Calculated properties

Formula	Symmetry	Method	Result	experiment
K2HgSnSe4	I-42m	HSE06	calculated direct gap E_g^dir 2.47 eV	-
β-Na2ThF6	-	HSE06	calculated direct gap E_g^dir 9.10 eV; density 5.41 g/cm3; formation energy with respect to competing phases -25 meV per atom	-
KYS2	R-3m	r²SCANh	calculated direct gap E_g^dir 4.10 eV; density 3.09 g/cm3; formation energy with respect to competing phases -212 meV per atom	-
Na2Fe2MoO5	P21	r²SCAN+U	calculated direct gap E_g^dir 1.02 eV	-
EuIrAgH6	F-43m	r²SCAN	calculated direct gap E_g^dir 0.15 eV	-
Ba3SiO5 (tribarium silicate)	P-43m	HSE06	calculated direct gap E_g^dir 4.43 eV; density 5.24 g/cm3; formation energy with respect to competing phases 66 meV per atom	-
C3N3Cl3 (trichlorotriazine)	C2/c	r²SCAN+D4	calculated direct gap E_g^dir 4.27 eV	-
vacancy-ordered double perovskite rubidium hexachlorotitanate(IV)	-	HSEsol	calculated direct gap E_g^dir 3.54 eV; density 2.93 g/cm3; formation energy with respect to competing phases -108 meV per atom	density = 2.92 g/cm³ (298 K)
CsAsF6 (caesium hexafluoroarsenate)	R-3	PBE0	calculated direct gap E_g^dir 9.10 eV; density 3.60 g/cm3; formation energy with respect to competing phases -282 meV per atom	-
TlBiTe2 (thallium bismuth ditelluride)	R-3m	HSE06	calculated direct gap E_g^dir 0.76 eV	-
Na5TlSe4	C2	r²SCAN	calculated direct gap E_g^dir 1.47 eV	-
CsNaBi2O4	C2	HSEsol	calculated direct gap E_g^dir 2.97 eV; density 6.47 g/cm3; formation energy with respect to competing phases 92 meV per atom	-
SrTiNF3	Cmc21	HSE06	calculated direct gap E_g^dir 2.38 eV	-
KNiH3	Pm-3m	r²SCAN+rVV10	calculated direct gap E_g^dir 1.63 eV	-
mottramite (lead copper vanadate hydroxide)	-	r²SCAN	calculated direct gap E_g^dir 1.55 eV	-
CrAs2O7	P-1	r²SCAN+U	calculated direct gap E_g^dir 0.96 eV	-
MnRu2O4	I41md	r²SCAN+U	calculated direct gap E_g^dir 0.62 eV	-
SiO2	I-42d	HSE06	calculated direct gap E_g^dir 7.72 eV	SiO2 (P42/mnm): optical gap = 8.75 eV (single crystal, 290 K, optical absorption threshold)
Mn2NbN3	Cc	r²SCAN	calculated direct gap E_g^dir 1.36 eV	-
Ag2BiNbO6	R3	HSE06	calculated direct gap E_g^dir 1.13 eV	-
CsRb2YBr6	Pc	HSE06	calculated direct gap E_g^dir 5.86 eV	-
Na2FePo2	Ibam	r²SCAN+rVV10	calculated direct gap E_g^dir 1.27 eV	-
MgPH2Br	I212121	r²SCAN	calculated direct gap E_g^dir 4.04 eV	-
CuPN2	I-42d	r²SCAN+rVV10	calculated direct gap E_g^dir 2.35 eV	-
MgPo	Fm-3m	HSEsol	calculated direct gap E_g^dir 1.30 eV; density 6.90 g/cm3; formation energy with respect to competing phases 23 meV per atom	MgPo (NiAs type, P63/mmc): density = 6.7 g/cm³ (calculated from lattice parameters)
MgAl2GeO6	R3	r²SCAN	calculated direct gap E_g^dir 5.37 eV	-
CaCO3 (calcium carbonate)	P-62c	HSE06	calculated direct gap E_g^dir 6.69 eV; density 2.63 g/cm3; formation energy with respect to competing phases 35 meV per atom	CaCO3 (hexagonal): density = 2.71 g/cm³ (single crystal)
Mg(OH)2 (MDH)	Fdd2	HSE06	calculated direct gap E_g^dir 6.93 eV	-
Ag2CdO2	P41212	HSE06	calculated direct gap E_g^dir 1.08 eV; density 7.15 g/cm3; formation energy with respect to competing phases 18 meV per atom	-
Cs3AgI4	I-43m	r²SCAN+rVV10	calculated direct gap E_g^dir 3.64 eV	-
BN	Amm2	r²SCAN	calculated direct gap E_g^dir 2.16 eV	BN (hexagonal (layered), P63/mmc): smallest direct gap = 6.42 eV (film, 300 K, photocurrent excitation spectroscopy)
orthorhombic diantimony triselenide	Pnma	HSE06	calculated direct gap E_g^dir 1.43 eV	smallest direct gap = 1.17 eV (orthorhombic, 298 K)